DFT results

Q: What does r2SCAN give for fluorite-type cobalt disilicide (+1% uniaxial strain along [111], other dimensions held) (remark: without LO-TO splitting)?
A: The maximum zone-center phonon frequency (no LO-TO splitting) is 343 1/cm.

Q: What does PBEsol give for In2PAs (F-43m) (-1.6% biaxial strain in the (001) plane)?
A: The volume is 26.2 Å³/atom.

In experiments on Co (cubic close-packed (fcc), nanocrystalline, Fm-3m), the ordered moment is 1.8 μB (film, 21.6 nm, for Co, 300 K, SQUID magnetometry).
Task: estimate the PBEsol result for fcc cobalt (spins ferromagnetic).
Answer: density of states at the Fermi energy 1.256 states/eV per atom, Fermi velocity averaged over the Fermi surface 3.669 10⁵ m/s, spin polarization near EF -73.85 % and maximum local spin moment 1.734 Bohr magnetons

Task: estimate the LDA result for a two-dimensional crystal of HfPtSe2Te2 (-1.5% biaxial strain in its plane) (remark: doubtful).
Answer: vacuum work function 4.84 eV

Task: estimate the PBE+U result for CrMnFe2O6 (P21/m).
Answer: magnetization M 0.10 μB/atom

Q: What does SevenNet-0 (machine-learned potential) give for NaAgNb2O6 (R3)?
A: The C44 is 22.59 GPa, the Poisson's ratio νH in the Hill approximation is 0.370, the longitudinal sound velocity vl (polycrystalline) is 5.234 km/s, the polycrystalline transverse sound velocity is 2.377 km/s and the Debye temperature from elastic constants is 341.6 K.

Measurements on unstrained InN (wurtzite, P63mc) find a Debye temperature of 660 K (calorimetric, calorimetry).
Task: estimate the PBE result for rock-salt indium(III) nitride (on the lattice of ScN).
Answer: Poisson's ratio νH in the Hill approximation 0.289, longitudinal sound velocity vl (polycrystalline) 7.067 km/s, polycrystalline transverse sound velocity 3.851 km/s and Debye temperature from elastic constants 567.6 K

Q: What does PBEsol give for CdZn3S2Te2 (Cmm2) (+1% uniaxial strain along [001])?
A: The volume is 24.8 Å³/atom.

Task: estimate the PET-OMAD-S (machine-learned potential) result for ZrSnSe4 (No. 115).
Answer: volume 24.5 Å³/atom

Task: estimate the PBEsol result for TiMoN2 (No. 123) (on the lattice of TiNbN2) (remark: doubtful).
Answer: Fermi velocity averaged over the Fermi surface 5.182 10⁵ m/s

Task: estimate the r2SCAN result for Mo2Pt3 (No. 164) (on the lattice of Mo2Ru3).
Answer: avg. NN distance rNN 2.696 Å and mean Pt-site bond distance (CN = 12) 2.732 Å

Q: What does PBE give for K2TaBiO6 (Fm-3m)?
A: The lowest Γ-point phonon frequency excluding acoustic modes (imaginary reported as negative) is 69.01 1/cm.